Simulation summary

According to DFT (PBEsol), InBAs2 (P-4m2) has a compression modulus of 83 GPa.

According to DFT (PBEsol), tetragonal WB has a compression modulus of 362 GPa. Experimentally, it has a bulk modulus of 381 GPa (powder, radial X-ray diffraction in a diamond anvil cell to 36 GPa).

According to DFT (PBEsol), SnPdMgLi (F4̄3m) has a compression modulus of 83 GPa.

According to PET-OMAD-S (machine-learned potential), ZnLiP (F4̄3m) has a compression modulus of 68 GPa.

At the DFT (PBEsol) level, white tin (Sn) (at 3 gigapascals) shows a compression modulus of 70 GPa. In the lab, Sn (β, I41/amd) at ambient pressure shows a bulk modulus of 58.2 GPa (293 K).

At the DFT (PBEsol) level, hcp Cd (P63/mmc) (at 3 GPa) shows a compression modulus of 73 GPa. As measured, Cd (hexagonal close-packed, P63/mmc) at ambient pressure has a bulk modulus of 46.74 GPa.

According to DFT-LDA, B1 PbS has a compression modulus of 65 GPa. In the lab, it shows a bulk modulus of 59.3 GPa (galena, single crystal, 298 K, from single-crystal elastic constants).

At the DFT (PBEsol) level, alpha-Hf (at 3 gigapascals) shows a compression modulus of 125 GPa. When Hf (P63/mmc) at ambient pressure is measured, the bulk modulus is 111 GPa (298 K, compressibility).

According to DFT (PBEsol), Ru₂TiLu (Fm3̄m) has a compression modulus of 183 GPa.

According to DFT (PBEsol), BN (F4̄3m) (at 20 gigapascals) has a compression modulus of 458 GPa. Experimentally, BN (zinc blende, F-43m) at ambient pressure has a bulk modulus of 400 GPa (300 K, adiabatic, derived from elastic constants).

At the PET-OMAD-S (machine-learned potential) level, anti-CdCl2-type Cs2O (R-3m) (at 1.5 GPa) shows a compression modulus of 18 GPa.

At the DFT (PBE) level, NaCl-type AgCl shows a compression modulus of 43 GPa. As measured, it has a bulk modulus of 43.4 GPa (295 K, derived from single-crystal elastic constants).

According to PET-MAD-S 1.6 (machine-learned potential), CuNaSi (P6₃/mmc) has a compression modulus of 45 GPa.

At the EAM (force field) level, AlCuTi (P3m1) shows a compression modulus of 89 GPa.

According to r2SCAN meta-GGA, CuAlTe2 (R-3m) has a compression modulus of 49 GPa.

At the DFT-LDA level, CsCl-type CdLa shows a compression modulus of 56 GPa.

At the DFT (PBEsol) level, AlBP2 (P-4m2) (+2% uniaxial strain along [100]) shows a compression modulus of 110 GPa.

At the DFT-LDA level, ZnTe shows a compression modulus of 56 GPa. When it is measured, the bulk modulus is 51 GPa (zincblende).

At the DFT (PBEsol) level, half-Heusler CuMgSb shows a compression modulus of 75 GPa.

At the MACE-MPA-0 (machine-learned potential) level, Al₅CuMoW (P4/mmm) shows a compression modulus of 172 GPa.

According to DFT-LDA, PdTiGe (F4̄3m) has a compression modulus of 162 GPa.

According to DFT (PBEsol), L12 Pt3Zn (Pm-3m) has a compression modulus of 247 GPa.

According to DFT (PBEsol), CsCl-type CsI (Pm-3m) has a compression modulus of 13 GPa. Experimentally, it has a bulk modulus of 12.47 GPa (CsCl structure, Murnaghan fit to 45 kbar, piston displacement compression).

According to DFT (PBEsol), Sn₂GeSi (P4̄m2) (under biaxial strain of +3.6% in the (001) plane) has a compression modulus of 47 GPa.

At the PET-OMAD-S (machine-learned potential) level, A15 V3Sb (Pm-3n) shows a compression modulus of 177 GPa.

According to PET-OMat-S (machine-learned potential), NaLi7Se4 (P-43m) has a compression modulus of 32 GPa.

At the DFT (PBEsol) level, Pb₃SnTe₄ (Pm3̄m) shows a compression modulus of 46 GPa.

According to DFT (PBEsol), Mg₃STe₂ (I4̄m2) has a compression modulus of 42 GPa.

According to r2SCAN meta-GGA, rock-salt LuS (Fm-3m) has a compression modulus of 111 GPa.

According to DFT (PBEsol), BaSrAl8 (Cmmm) has a compression modulus of 56 GPa.

At the DFT (PBEsol) level, Zn₂MgO₃ (I4̄m2) (+3% axial strain in the [001] direction) shows a compression modulus of 134 GPa.

According to DFT (PBEsol), Cu (at 4.5 gigapascals) has a compression modulus of 187 GPa. In experiments on Cu (fcc, Fm-3m) at ambient pressure, the bulk modulus is 140 GPa.